rock-salt PbSe [Fm-3m] by CAM-B3LYP => calculated energy band gap 3.03 eV [experiment: band gap 0.26 eV (halite, 298 K)]
MoSi2-type Zr2Pd [I4/mmm] by r²SCAN => mean atomic volume 20.0 Å^3/atom [experiment: volume 19.87 Å³/atom (diffraction)]
TaCa<sub>2</sub>O<sub>4</sub> [I4/mmm], pressure: 2 GPa by HSE => lowest optical phonon frequency at Γ (imaginary shown as negative) -46.62 cm^-1
CoIrMnGe [F-43m], pressure: 12 GPa by HISS => DOS near E<sub>F</sub> (about ±0.2 eV) 0.210 states/eV per atom, spin polarization ratio near the Fermi energy 42.57 %, maximum atom-resolved spin moment 3.897 Bohr magnetons
GaRuSr<sub>2</sub> [R3m] by SevenNet-l3i5 (machine-learned potential) => lowest optical phonon frequency at Γ (imaginary shown as negative) 61.03 cm^-1
TiIn<sub>2</sub>ZnO<sub>6</sub> [R3] by GGA-PBEsol => static dielectric constant ε<sub>0</sub> 21.8
Cu<sub>2</sub>ZrLaSb<sub>2</sub> [P-3m1] by AM05 (remark: doubtful: the average over energy may be far from the value at the Fermi level itself, and can even change the other way) => DOS near E<sub>F</sub> (about ±0.2 eV) 0.437 states/eV per atom
GaInO<sub>3</sub> [R3c] by HSE => calculated energy band gap 3.43 eV [experiment: GaInO3 (β-Ga2O3 type, C2/m): band gap 3.3 eV (approximate)]
SrNa<sub>2</sub>AsF [P4/mmm] by HSE => mean atomic volume 21.2 Å^3/atom
Zr2WSi2 [P4/mbm] by HSE12 => calculated energy band gap 0.00 eV
Al<sub>4</sub>Ga<sub>3</sub>InLa<sub>2</sub>Ba<sub>2</sub> [I4mm] by GGA-PBEsol => ΔE<sub>f</sub> -0.40 eV/atom
In4SnPb3 [C222] by GGA-PBEsol (remark: doubtful: the k-mesh, or the interpolation on it, may be too coarse) => a 6.896 angstrom, unit cell dimension b 9.235 angstrom, c-axis lattice parameter 6.926 angstrom
Al<sub>6</sub>Rh<sub>4</sub>NbTa [I4/mmm] by r²SCAN => DOS near E<sub>F</sub> (about ±0.4 eV) 0.345 states/eV per atom
RuTa [P4/nmm] by r²SCAN => mass density 14.67 g/cc, average nearest-neighbor distance 2.618 angstrom, a 3.151 angstrom, c-axis lattice parameter 6.430 angstrom, average Ta-site bond length (8 nearest neighbors) 2.749 angstrom [experiment: RuTa (L1_0, P4/mmm): density 14.83 g/cm³]
Ti<sub>2</sub>ZrHfGe<sub>2</sub>Si<sub>6</sub> [C2] by PET-MAD-S 1.6 (machine-learned potential) => transverse sound velocity v<sub>t</sub> of the polycrystalline aggregate 3.765 km s⁻¹, Debye temperature from elastic constants 495.6 K
Al<sub>2</sub>GaIn<sub>2</sub>As<sub>5</sub> [I-4m2] by TPSSh => calculated energy band gap 1.23 eV
Al<sub>2</sub>GaBN<sub>4</sub> [I-4] by PBE0 => calculated energy band gap 5.07 eV
Ru<sub>3</sub>W [Pm-3m] by GGA-PBEsol => bulk resistivity at room temperature 10.3 μΩ·cm
Al<sub>2</sub>InNP<sub>2</sub> [I-4m2], ε_[001] = -1.5%, uniaxial by r²SCAN => total energy per atom referenced to zero strain 0.945 meV/atom, uniaxial stress (tension positive) -1.066 GPa
Pb<sub>2</sub>SnBa<sub>6</sub>Ge<sub>3</sub> [C2] by PET-OMat-S (machine-learned potential) => bulk modulus B 26 GPa
Ca2Mn2Rh2AsP3 [C2] by r²SCAN+rVV10 => DOS near E<sub>F</sub> (about ±0.4 eV) 0.459 states/eV per atom, CaMnRhP<sub>2</sub>–CaMnRhAs<sub>2</sub> mixing energy (I-4m2 endmembers as reference) 1.652 meV/atom
CdAl4P4Te [R3m], +2% uniaxial strain along [11-20], other dimensions held by DFT-LDA => total energy per atom referenced to zero strain 3.633 meV/atom, uniaxial stress (tension positive) 2.580 GPa
Cs2BaCa2Se4 [C2/m] by GGA-PBEsol => bulk modulus B 17 GPa
ZnAs<sub>2</sub> [Pna2<sub>1</sub>] by GGA-PBEsol => calculated direct gap E<sub>g</sub>,dir 1.032 eV [experiment: ZnAs2 (P21/c): band gap 0.9 eV (298 K)]
MoWSr<sub>2</sub>O<sub>8</sub> [I-4] by HSE => maximum zone-centre vibrational frequency of the computational cell 956.7 cm^-1
Ga<sub>4</sub>V<sub>2</sub>Zr [I4/mmm] by r²SCAN => ΔE<sub>f</sub> -0.47 eV/atom
ScGa2Al2N5 [R3m] by PET-OMat-S (machine-learned potential) => lowest optical phonon frequency at Γ (imaginary shown as negative) 73.30 cm^-1
HfZr3 [Pmm2] by HSE => DOS near E<sub>F</sub> (about ±0.2 eV) 0.551 states/eV per atom
Ba2Cd4P2SbAs [I4mm] by GGA-PBEsol (remark: without LO-TO splitting) => maximum zone-center phonon frequency (no LO-TO splitting) 277 cm^-1
SnSe2 [R-3m] by rev-vdW-DF2 => mean atomic volume 27.6 Å^3/atom [experiment: SnSe2 (P-3m1): volume 25.64 Å³/atom (diffraction)]
ZnO [F-43m], +1.2% uniaxial strain along [001] by rSCAN => mean atomic volume 11.8 Å^3/atom [experiment: unstrained ZnO (P63mc): volume 11.90 Å³/atom (293 K, diffraction)]
CuAu-I AlGaAs<sub>2</sub>, pressure: 3 GPa by GFN1-xTB (tight binding) => mean atomic volume 21.8 Å^3/atom